First-principles data

SrTiO3 in R-3c / PBEsol / enthalpy of formation: -3.29 eV per atom [experimental value: SrTiO3 (perovskite, Pm-3m): formation enthalpy = -1653 kJ/mol (galvanic cell measurements)]